crystal  space group  system  theory  remark  result  observed
rhombohedral TeSe7O18  #146  -  LDA  doubtful: it includes the strain energy of another functional's geometry  formation energy -0.9 eV per atom  -
rhombohedral Li7TaO6  #146  -2.25% isotropic strain within the (11-20) plane  SevenNet-0 (machine-learned potential)  -  volume 9 Å³ per atom  -
rhombohedral ZrS2  #166  -  PBE0  -  theoretical band gap 2.3 eV  ZrS2 (P-3m1): band gap 1.78 eV (single crystal, optical absorption)
trigonal Cs2LaLuS4  #164  -  r²SCAN+D3(BJ)-ATM  without LO-TO splitting  highest zone-center phonon 284 cm⁻¹  -
hexagonal Cu6SnGe  #187  -  GGA-PBEsol  without LO-TO splitting  highest zone-center phonon 235 cm⁻¹  -
orthorhombic ZrNb2WP4  #25  -  PET-OMat-S (machine-learned potential)  -  shear modulus (Hill average) 90.88 GPa; Young's modulus (Hill average) 231.9 GPa; Poisson's ratio (Hill average) 0.276; longitudinal speed of sound in a polycrystal 6.280 km/s; transverse speed of sound in a polycrystal 3.495 km/s; elastic Debye temperature 456.9 K  -
tetragonal Zn4S3Se  #115  under 16 GPa pressure  SG4  -  mean electronic relative permittivity 6.366; long-wavelength refractive index (mean over directions) 2.523; birefringence (extraordinary less ordinary index) -0.006  -
monoclinic MgZnCd2S3Se  #8  -  LDA  doubtful: it includes the strain energy of another functional's geometry  formation energy -0.9 eV per atom  -
rhombohedral BeHgS2  #160  -  AFQMC  -  cohesive energy 3.150 eV/atom  -
hexagonal YFI2  #194  +1.5% isotropic strain within the (11-20) plane  HSE06+D3  -  theoretical band gap 3.6 eV  -
H3BOF4  P-1  at 1.5 GPa  rVV10  without LO-TO splitting  highest zone-center phonon 3142 cm⁻¹  -
tetragonal CsKRb2Mg4Bi4  #107  -  AM05  -  hole mass (harmonic mean over directions) 0.406 m_e  -
zinc-blende CdSe  #216  -1% isotropic strain within the (110) plane  r²SCAN-L  -  energy relative to the unstrained cell 1.575 meV/atom; mean in-plane stress, positive in tension -0.672 GPa  -
rhombohedral B5P3AsSb  #160  -  GGA-PBEsol  without LO-TO splitting  highest zone-center phonon 804 cm⁻¹  -
tetragonal Mg2Zn3O5  #139  +3% isotropic strain within the (001) plane  PET-OMAD-S+D3(BJ) (machine-learned potential)  -  mean lattice thermal conductivity at 300 K 7.583 W/(m K); lattice thermal conductivity across the c axis at 300 K 7.593 W/(m K); mean lattice thermal conductivity at 300 K with a single isotope of each element 7.645 W/(m K)  -
rhombohedral Al4BAs3P2  #160  -  r²SCAN  -  formation energy -0.4 eV per atom  -
orthorhombic CoB  #63  shear strain of +1.12% between the [010] and [100] directions  GGA-PBEsol  -  density of states within about 0.2 eV of the Fermi level 0.350 states/eV per atom; mean Fermi velocity 3.228 10⁵ m/s; energy relative to the unstrained cell 0.471 meV/atom; shear stress 1.785 GPa  -
ZnTe  F-43m  +2.4% uniaxial strain along [110]  SCAN  -  theoretical smallest direct gap 1.450 eV  unstrained ZnTe (F-43m): band gap 2.3 eV (300 K)
monoclinic ZrTiP2O  #12  -  GGA-PBEsol  -  lowest optical phonon at the zone centre (negative if imaginary) 99.55 cm⁻¹  -
V4MgC2Sb  P-6m2  -  mBEEF  -  theoretical band gap 0.0 eV  -
rhombohedral NiCoO2  #166  -  MACE-MPA-0 (machine-learned potential)  -  volume 10 Å³ per atom  -
trigonal K2AgIrCl6  #164  under uniaxial strain of +0.5% in the [1-100] direction  GGA-PBEsol  without LO-TO splitting  highest zone-center phonon 323 cm⁻¹  -
tetragonal CaCuGeH  #129  -  rev-vdW-DF2  doubtful: it includes the strain energy of another functional's geometry  formation energy -0.4 eV per atom  -
orthorhombic RbAlS2  #40  -  GGA-PBEsol  doubtful  hole mass (harmonic mean over directions) 2.247 m_e  -
orthorhombic InGa3PSb3  #38  -  GGA-PBEsol  -  density of states within about 0.2 eV of the Fermi level 0.096 states/eV per atom; shear modulus (Hill average) 26.29 GPa; Young's modulus (Hill average) 67.52 GPa; Poisson's ratio (Hill average) 0.284; Vickers hardness (empirical estimate) 3.970 GPa; longitudinal speed of sound in a polycrystal 4.028 km/s  -
hexagonal ZrAgAl  #187  -  GGA-PBEsol  -  bulk modulus 118 GPa  -
monoclinic Sn3Si6C  #8  -  HISS+SOC  -  theoretical band gap 0.7 eV  -
HfV3C2N2  P3m1  on the lattice of HfTa3C2N2  r²SCAN-L  -  magnetic moment 0.4 μB per atom  -
PoAlGaS4  I-4  -  r²SCAN  -  formation energy -0.8 eV per atom  -
orthorhombic Ca2CuO3  #71  under uniaxial strain of -1% in the [100] direction  HSE  without LO-TO splitting  highest zone-center phonon 647 cm⁻¹  unstrained Ca2CuO3 (Immm): highest zone-centre phonon 670 cm⁻¹ (powder, FTIR transmission)
YIn2GaN4  P3m1  on the lattice of ScIn2GaN4  r²SCAN  -  theoretical band gap 1.2 eV  -
trigonal Zr2TaSiC4  #156  +1.5% isotropic strain within the (11-20) plane  GGA-PBEsol  -  density of states within about 0.2 eV of the Fermi level 0.394 states/eV per atom; energy relative to the unstrained cell 5.929 meV/atom; mean in-plane stress, positive in tension 4.500 GPa  -